## Sc2MnFeAu8 (I4/mmm)
r²SCAN results
average volume per atom: 17.4 A^3/atom

## As₂CuPdSr₂ (#187)
GGA-PBEsol results
average volume per atom: 22.4 A^3/atom

## GaInTi₆ (#187)
HISS results
average volume per atom: 16.9 A^3/atom

## Al2BAs3 (P3m1), at 4.5 GPa
GGA-PBEsol results
average volume per atom: 18.9 A^3/atom

## RbMgScCl6 (P312)
GGA-PBEsol results
average volume per atom: 29.2 A^3/atom

## CaCdOSe (#186)
SG4 results
average volume per atom: 20.6 A^3/atom

## In₂S₂Se₂Zn (#1), pressurized to 8 GPa
r2SCAN+SOC results
average volume per atom: 22.2 A^3/atom

## AgO (#131)
r²SCAN results
average volume per atom: 14.5 A^3/atom
expt.: AgO (C2/c): volume 13.33 Å³/atom (diffraction)